Computed values

With r2SCANh, we obtain for Bi2MnO4 in P42/mbc a calculated smallest valence-to-conduction band separation at the same k-point of 1.92 eV, a calculated band gap with SOC of 1.80 eV, a density of 7.56 g cm⁻³ and an energy above the lowest-energy combination of other phases of 42 meV/atom.
With hybrid DFT (HSE06), we obtain for ordered Y2Te0.5S2.5 in C2 a calculated smallest valence-to-conduction band separation at the same k-point of 2.86 eV and a calculated band gap with SOC of 2.57 eV.
With hybrid DFT (HSE06), we obtain for HfGe4O10 in Pbcn a calculated smallest valence-to-conduction band separation at the same k-point of 4.99 eV.
Calculations on Na4V2O7 in P212121 with hybrid DFT (HSE06) yield a calculated smallest valence-to-conduction band separation at the same k-point of 5.32 eV.
In experiments on In0.8Ga0.2As (alloy, F-43m), the band gap is 0.51 eV (film, 300 K, direct, epitaxial single crystal on (100) GaAs, n = 1e17 to 1e18 cm-3, electroreflectance). With hybrid DFT (HSE06), we obtain for ordered In0.8Ga0.2As in R3m a calculated smallest valence-to-conduction band separation at the same k-point of 0.36 eV and a calculated band gap with SOC of 0.23 eV.
With hybrid DFT (HSE06), we obtain for Zn4Se3Cl2 in Pmn21 a calculated smallest valence-to-conduction band separation at the same k-point of 2.76 eV.
Calculations on ScGaO3 in P63/mmc with hybrid DFT (HSE06) yield a calculated smallest valence-to-conduction band separation at the same k-point of 4.80 eV, a calculated band gap with SOC of 4.70 eV, a density of 4.92 g cm⁻³ and an energy above the lowest-energy combination of other phases of 12 meV/atom.
With hybrid DFT (HSE06), we obtain for Ca9As2S6 in Pnma a calculated smallest valence-to-conduction band separation at the same k-point of 1.51 eV and a calculated band gap with SOC of 1.47 eV.
With r2SCAN+U, we obtain for Sr3MoO6 in R-3 a calculated smallest valence-to-conduction band separation at the same k-point of 2.95 eV.
Measurements on AlP (F-43m) find a smallest direct gap of 3.56 eV (300 K). With hybrid DFT (HSE06), we obtain for cubic AlP a calculated smallest valence-to-conduction band separation at the same k-point of 4.21 eV.
With hybrid DFT (HSE06), we obtain for Bi5Ru2O12 in C2/m a calculated smallest valence-to-conduction band separation at the same k-point of 1.61 eV.
When Cu2SiS3 (Cc) is measured, the band gap is 2.56 eV (powder). When Cu2SiS3 (wurtzite, P63mc) is measured, the density is 3.81 g/cm³ (high-temperature modification). Calculations on Cu2SiS3 in Imm2 with hybrid DFT (HSE06) yield a calculated smallest valence-to-conduction band separation at the same k-point of 1.23 eV, a density of 3.91 g cm⁻³ and an energy above the lowest-energy combination of other phases of 15 meV/atom.
Calculations on LuGaAs2 in P3m1 with hybrid DFT (HSE06) yield a calculated smallest valence-to-conduction band separation at the same k-point of 0.75 eV.
Calculations on Zn9S8 in Imm2 with DFT (r2SCAN) yield a calculated smallest valence-to-conduction band separation at the same k-point of 1.22 eV.
Calculations on Sn2GeO6 in P-421m with hybrid DFT (HSE06) yield a calculated smallest valence-to-conduction band separation at the same k-point of 2.79 eV and a calculated band gap with SOC of 2.79 eV.
With hybrid DFT (HSE06), we obtain for (NH4)2Cd(NH3)2(C2O4)Cl2 in P-1 a calculated smallest valence-to-conduction band separation at the same k-point of 5.23 eV and a calculated band gap with SOC of 5.02 eV.